Calculated properties

Within r²SCAN+rVV10, InGe6Se8 (R-3, rhombohedral) is found to have a B0 of 30 GPa. Within HSE06, La2ZnO4 (Cmce, orthorhombic) is found to have a theoretical Eg^dir of 3.53 eV, a theoretical band gap with SOC of 3.53 eV, a crystal density of 6.89 g/cc and an E_compound − E_competing phases of 91 meV atom⁻¹. Within r2SCAN, Cu16NiGa15Se24S8 (P1, triclinic) is found to have a B0 of 74 GPa. Within r²SCAN+rVV10, AgInGeSe4 (I-4, tetragonal) is found to have a formation energy per atom of -0.43 eV/atom. Within r2SCAN, the (010) surface of ZrGeSi (Cmcm) is found to have a work function of 4.20 eV. Within r2SCAN, Mg2Ir3Si (R-3m, rhombohedral) is found to have an atomic volume of 15.5 Å³ per atom. Within r2SCAN, Ti5NbFe4 (P4/mmm, tetragonal) is found to have a formation energy per atom of -0.16 eV/atom. SrSi4O9 (P321, trigonal) was studied in r2SCAN, where its crystal density equals 3.62 g/cc, its E_compound − E_competing phases equals 49 meV atom⁻¹ and its cohesive energy equals 6.35 eV/atom. Within r²SCANh, InAl31Ge16S16 (P2) is found to have a formation energy per atom of -0.52 eV/atom. SmMn6Sn6 (P6/mmm, hexagonal) was studied in r2SCAN, where its atomic volume equals 19.9 Å³ per atom. Sc23Al40PO96 (C222) was studied in r2SCAN, where its magnetic moment equals 0.00 μB/atom. CsDyMo2O8 (Pccm, orthorhombic) (without spin polarization) was studied in r²SCAN+rVV10, where its crystal density equals 5.42 g/cc. Within r2SCAN, ScHf2Sb(010) surface (Cmcm, orthorhombic) (remark: on (010), next to Sc) is found to have an EFS(H2O dissociation, adjacent fragments, r²SCAN) of -1.87 eV. Within r²SCANh, Lu12TaSb3O28 (C2/m) is found to have a formation energy per atom of -3.34 eV/atom. Within r²SCAN+rVV10, V5Mo4Al (P4/mmm, tetragonal) is found to have a largest local moment of 0.78 μB, a saturation magnetization of 0.00 T, a magnitude of the spin polarization at the Fermi level of 0.00 % and a FM stabilisation energy against the most favourable competing order of -10 meV per magnetic atom. The (100) surface of Y4Se7 (P-42m) was studied in r²SCAN+rVV10, where its work function equals 3.75 eV. CdInSbTe (Pmn21) was studied in a search for surface states (r²SCAN+rVV10) (remark: a narrow gap among heavy atoms, without spin-orbit coupling), where its theoretical energy range of the band gap covered by surface states equals 0.01 eV, its theoretical energy by which filled surface states extend into the bandgap equals 0.01 eV and its theoretical intrusion of empty surface bands into the bulk gap equals 0.00 eV. Within r²SCAN+U+rVV10, MnO2 (I4/m) is found to have a B0 of 142 GPa. As measured, MnO2 (pyrolusite, P42/mnm) has a bulk modulus of 260 GPa (isothermal). Within r2SCAN, SnGe3O8 (P3221, trigonal) is found to have an atomic volume of 14.4 Å³ per atom. Within r2SCAN, CrGeO2 (R-3m, rhombohedral) is found to have a largest local moment of 2.37 μB, a saturation magnetization of 0.00 T, a magnitude of the spin polarization at the Fermi level of 0.00 % and a FM stabilisation energy against the most favourable competing order of -43 meV per magnetic atom. Within r²SCAN+rVV10, GeSeS (P21/c, monoclinic) is found to have a crystal density of 3.95 g/cc, an E_compound − E_competing phases of 7 meV atom⁻¹ and a cohesive energy of 3.62 eV/atom. Experiment gives GeSeS (β) a density of 3.6 g/cm³ (after shock compression). Within HSE06, Ca4HfTiO8 (Pnnm, orthorhombic) is found to have a formation energy per atom of -3.24 eV/atom. Al-site Si in CaAl2O4 (P21/m, monoclinic) was studied in the study of a defect (r²SCAN, against HSE06's band edges), where its ΔHf of the defect at EF = E_VBM + Eg/2 in its most favorable growth limit equals 0.71 eV. Pr3P2(131) surface (C2/m, monoclinic) was studied in r²SCAN+D4, where its surface energy equals 0.78 J/m². Within HSE06, M-type LuTaO4 is found to have a theoretical Eg^dir of 5.91 eV, a crystal density of 9.78 g/cc and an E_compound − E_competing phases of 8 meV atom⁻¹. Measurements on LuTaO4 (phase not stated) find a density of 9.75 g/cm³. TcZn15Sn16As24N8 (P1) was studied in r2SCAN, where its B0 equals 73 GPa. KNi2In9 (P6/mmm, hexagonal) was studied in r²SCAN+rVV10, where its atomic volume equals 23.5 Å³ per atom. Experimentally, it has a volume of 23.64 Å³/atom (293 K, diffraction). NaLaPb2 (P4/mmm) was studied in LDA, where its crystal density equals 8.66 g/cc, its E_compound − E_competing phases equals -6 meV atom⁻¹ and its D(EF) equals 0.41 per eV per atom. Within r2SCAN, Ni7Si16As (Fm-3m, cubic) is found to have an atomic volume of 13.7 Å³ per atom. Within r²SCAN+rVV10, Ca2Zn5Ge (Cmcm, orthorhombic) is found to have a shear modulus of 30 GPa and a tensile modulus of 77 GPa. A neutral Bi vacancy defect in BiScSe3 (P21/m, monoclinic) (Bi-rich conditions) was studied in r²SCAN+rVV10, where its formation enthalpy equals 2.45 eV. Within r2SCAN, Hf2Be2Ga(201) surface (P4/mbm, tetragonal) is found to have a work function of 4.14 eV.